| crystal | space group | theory | remark | magnetization M [μB per atom] | measured |
|---|---|---|---|---|---|
| SrPdZn | Pnma | r²SCAN | - | 0.0 | - |
| LiBi3O4Br2 | Amm2 | optB86b-vdW | - | 0.0 | - |
| MoTe4Br | P-1 | rev-vdW-DF2 | - | 0.0 | - |
| Cu2BeSiTe4 | P-42m | r²SCAN | - | 0.0 | - |
| UPS | P4/nmm | GGA-PBE | - | 0.7 | saturation moment per atom 0.3433 μB (single crystal, 20 K, vibrating-sample magnetometry) |
| Ti2Co | I4/mcm | r²SCAN | - | 0.0 | - |
| LuHSe | P-6m2 | r2SCAN+rVV10 | - | 0.0 | - |
| antiperovskite Mg3SbN | - | r²SCAN | - | 0.0 | - |
| NdCuS2 | P2_1/c | GGA-PBE | 4f moments left out | 0.0 | - |
| Ca16Pd3SnO24 | P-1 | r²SCAN | - | 0.0 | - |
| PbHfO3 | R-3 | GGA-PBE | - | 0.0 | - |
| Sc3P | Pnma | r²SCAN | - | 0.0 | - |